{"compound": "Sn3Ge7", "space_group": "R3m, #160", "system": "ε_biax = +2.25% in the (0001) plane", "method": "PBEsol", "V/N [Å^3/atom]": 27.8}
{"compound": "NiAg3", "space_group": "P4/mmm, #123", "method": "EAM (force field)", "remark": "without LO-TO splitting", "highest Γ-point phonon frequency [1/cm]": 207}
{"compound": "cubic TiC", "system": "ε = +2% along [001], all other strain components zero", "method": "PBEsol", "remark": "without LO-TO splitting", "highest Γ-point phonon frequency [1/cm]": 537}
{"compound": "GeGaSbTe4", "system": "ultrathin sheet", "method": "PBE", "average nearest-neighbor distance [angstrom]": 2.898, "thickness between the outermost atoms [angstrom]": 10.78, "unit cell dimension a [angstrom]": 4.178, "⟨d⟩ from the Ga site to its 6 NNs [angstrom]": 2.926}
{"compound": "W3MoS8", "space_group": "Pmm2, #25", "system": "ε_biax = -3.6% in the (010) plane, all other strains zero", "method": "PBE+D3(BJ)", "average nearest-neighbor distance [angstrom]": 2.383, "shortest center-to-vertex distance in the Mo coordination polyhedron [angstrom]": 2.378, "longest center-to-vertex distance in the Mo coordination polyhedron [angstrom]": 2.381}
{"compound": "Ga3AlAs4", "space_group": "Cm, #8", "system": "ε_biax = -0.5% in the (001) plane", "method": "MACE-MPA-0 (machine-learned potential)", "remark": "without LO-TO splitting", "highest Γ-point phonon frequency [1/cm]": 334}
{"compound": "MgZn2S3", "space_group": "P3m1, #156", "method": "PBEsol", "low-frequency dielectric constant": 8.3}
{"compound": "Ti6AlSiC4", "space_group": "P-6m2, #187", "system": "[11-20] axis strained uniaxially by -3%", "method": "LDA", "V/N [Å^3/atom]": 11.6}
{"compound": "CaBe2Ge2-type LaNi2As2", "system": "ε_biax = -3.6% in the (001) plane", "method": "WC", "DOS within ~0.2 eV of EF [states/eV per atom]": 0.505}
{"compound": "white tin (Sn)", "system": "ε_biax = +1% in the (110) plane, all other strains zero", "method": "r2SCAN+D3(BJ)", "DOS within ~0.2 eV of EF [states/eV per atom]": 0.445, "avg. Fermi velocity vF [10⁵ m/s]": 13.31}
{"compound": "BaZrO3", "space_group": "I4/mcm, #140", "method": "PBEsol", "calculated Eg (direct) [eV]": 3.217, "expt.": "BaZrO3 (cubic perovskite, Pm-3m): smallest direct gap = 4.86 eV (UV-visible transmittance)"}
{"compound": "PbSiP2", "space_group": "P3m1, #156", "system": "ε_biax = -0.8% in the (0001) plane", "method": "PBE+D3", "calculated energy band gap [eV]": 0.15}
{"compound": "Fe4Co3Ni", "space_group": "I4/mmm, #139", "system": "ε_biax = -1.2% in the (100) plane", "method": "rVV10", "DOS within ~0.2 eV of EF [states/eV per atom]": 1.074, "spin polarisation in the vicinity of the Fermi level [%]": -73.43, "largest single-site spin moment (m_max) [Bohr magnetons]": 2.692}
{"compound": "n = 2 Ruddlesden–Popper Sr3Ti2O7", "method": "MACE-MPA-0+D3(BJ) (machine-learned potential)", "V/N [Å^3/atom]": 13.0, "expt.": "volume = 12.92 Å³/atom (diffraction)"}
{"compound": "In2Ga2SSe3", "space_group": "P3m1, #156", "system": "ε_biax = -1% in the (0001) plane", "method": "PBE+D3(BJ)", "electron effective mass [m0]": 0.12}
{"compound": "hexagonal WSi2", "space_group": "P6_222, #180", "system": "ε_biax = -1.2% in the (0001) plane", "method": "PET-OMat-S (machine-learned potential)", "remark": "without LO-TO splitting", "highest Γ-point phonon frequency [1/cm]": 416, "expt.": "WSi2 (I4/mmm): highest zone-centre phonon = 450 cm⁻¹ (film, Raman scattering)"}
{"compound": "GaBN2", "space_group": "P-62m, #189", "system": "at 0.5 GPa", "method": "vdW-DF", "directional harmonic mean hole mass ⟨1/mh*⟩⁻¹ [m0]": 1.190}
{"compound": "cubic InAs", "space_group": "F-43m, #216", "system": "ε_biax = -1% in the (001) plane", "method": "PBEsol", "ρ_calc [g/cm3]": 5.636, "average nearest-neighbor distance [angstrom]": 2.628, "shortest center-to-vertex distance in the In coordination polyhedron [angstrom]": 2.628, "longest center-to-vertex distance in the In coordination polyhedron [angstrom]": 2.628, "strain along the (001) plane normal [%]": 1.128, "expt.": "unstrained InAs (zincblende, F-43m): density = 5.667 g/cm³"}
{"compound": "perovskite BaSnO3", "system": "ε = +1% along [001], all other strain components zero", "method": "GLLB-SC", "electron effective mass [m0]": 0.22, "expt.": "BaSnO3 (Pm-3m): electron mass = 0.4 m_e (film, 298 K, from thermopower versus carrier density, La-doped, thermopower modulation)"}
{"compound": "Ni3SnPbS2", "space_group": "R-3m, #166", "method": "PET-MAD-S 1.6 (machine-learned potential)", "V/N [Å^3/atom]": 17.2}
{"compound": "InGaSe2", "system": "sheet, +4.8% biaxial strain in its plane", "method": "PET-OMat-S (machine-learned potential)", "lowest zone-center optical phonon frequency (negative if imaginary) [1/cm]": 42.44}
{"compound": "LiMnPO4", "space_group": "I-4, #82", "method": "revPBE", "largest single-site spin moment (m_max) [Bohr magnetons]": 4.621, "expt.": "LiMnPO4 (Pnma): ordered moment = 4.29 μB (for Mn)"}
{"compound": "MgTiO3", "space_group": "Pm-3m, #221", "method": "WC", "compression modulus [GPa]": 195, "expt.": "MgTiO3 (R-3): bulk modulus = 161 GPa (single crystal, high-pressure single-crystal X-ray diffraction)"}
{"compound": "Li6Sn5Al", "space_group": "P3m1", "method": "PBEsol", "DOS within ~0.4 eV of EF [states/eV per atom]": 0.344}